DFT results

Within DFT-r2SCAN, Mn4N5Ni (space group I4/m) is found to have a bulk elastic modulus of 233 GPa.
Within DFT-r2SCAN, BaMn2OTe2 (space group Imm2) is found to have a bulk elastic modulus of 42 GPa.
Within DFT-r2SCAN, Ag4Au2Bi (space group Cmcm) is found to have a bulk elastic modulus of 89 GPa.
DyLuZn2Ga2 (space group P3m1) was studied in DFT-r2SCAN, where its bulk elastic modulus equals 85 GPa.
Ga2InN3 (space group Cmc2_1) was studied in r²SCAN+rVV10, where its bulk elastic modulus equals 178 GPa.
Within DFT-r2SCAN, O8Pd3Sn (space group Pm) is found to have a bulk elastic modulus of 78 GPa.
Within r²SCAN+rVV10, CdMg3Se4 (space group P-43m) is found to have a bulk elastic modulus of 51 GPa.
Sr3WO6 (tristrontium tungstate) (space group P2_1/c) was studied in r²SCAN+U, where its bulk elastic modulus equals 117 GPa.
CrFe2LiO8Rh2 (space group P4_32_12) was studied in r²SCAN+U, where its bulk elastic modulus equals 186 GPa.
Within DFT-r2SCAN, TaMoN (space group P4/nmm) is found to have a bulk elastic modulus of 323 GPa.
HfTiO4 (hafnium titanate) (space group Pca2_1) was studied in DFT-r2SCAN, where its bulk elastic modulus equals 186 GPa. Experiment gives HfTiO4 (columbite-type (alpha-PbO2), disordered cations, Pbcn) a bulk modulus of 147 GPa (ceramic, 300 K, high-pressure x-ray diffraction).
Within DFT-r2SCAN, Ag3Al10Na4Si4 (space group I4/mmm) is found to have a bulk elastic modulus of 56 GPa.
Within r²SCAN+rVV10, NaN5 (space group C2/c) is found to have a bulk elastic modulus of 21 GPa.
C15 Bi2K was studied in DFT-r2SCAN, where its bulk elastic modulus equals 32 GPa.
Within DFT-r2SCAN, Cu9Hf4Na3O18Ti2 (space group C2) is found to have a bulk elastic modulus of 119 GPa.
BeOs2Ti (space group Fm-3m) was studied in DFT-PBEsol, where its bulk elastic modulus equals 260 GPa.
MoSi4W (space group P4/mmm) was studied in DFT-r2SCAN, where its bulk elastic modulus equals 227 GPa.
Within DFT-r2SCAN, Ag2SiO3 (silver metasilicate) (space group P2_1/c) is found to have a bulk elastic modulus of 63 GPa.
Within r²SCAN+U, Ag2CuO4 (space group I4_1/a) is found to have a bulk elastic modulus of 45 GPa.
Within DFT-r2SCAN, GaNi3SeTe (space group P6_3mc) is found to have a bulk elastic modulus of 46 GPa.
Within r²SCAN+rVV10, BiInPb2 (space group P4/mmm) is found to have a bulk elastic modulus of 47 GPa.
Within r²SCAN+rVV10, C4Na (space group R-3m) is found to have a bulk elastic modulus of 71 GPa.
Within r²SCAN+rVV10, AgIn4Rh3 (space group Im-3m) is found to have a bulk elastic modulus of 156 GPa.
HfIn2N4Zn (space group Pmn2_1) was studied in r²SCAN+rVV10, where its bulk elastic modulus equals 152 GPa.